Calculated properties

crystal & symmetry & case & theory & V/N [Å³ per atom] & experiment \\
\hline
half-Heusler TiCoSb & F-43m & - & DFT-r2SCAN & 16.7 & - \\
Al & #225 & - & EAM (force field) & 16.6 & volume = 16.60 Å³/atom (diffraction) \\
In$_3$PAsSb & #44 & - & DFT-PBEsol & 29.3 & - \\
CaGaGeH & #156 & - & DFT (LDA) & 16.5 & volume = 17.90 Å³/atom (diffraction) \\
CaCN2 & R-3m & +3% uniaxial strain along [0001] & DFT-PBEsol & 14.3 & unstrained CaCN2 (R-3m): volume = 14.54 Å³/atom (diffraction) \\
NaCl-type SrS & - & uniaxial [111] strain of +2.4% & DFT (LDA) & 26.0 & unstrained SrS (Fm-3m): volume = 27.26 Å³/atom (diffraction) \\
TiMo$_2$ & #139 & - & DFT-PBE & 15.9 & - \\
WC-type NbN & - & uniaxial [11$\bar{2}$0] strain of -2% & DFT-r2SCAN & 10.7 & unstrained NbN (P-6m2): volume = 10.44 Å³/atom (diffraction) \\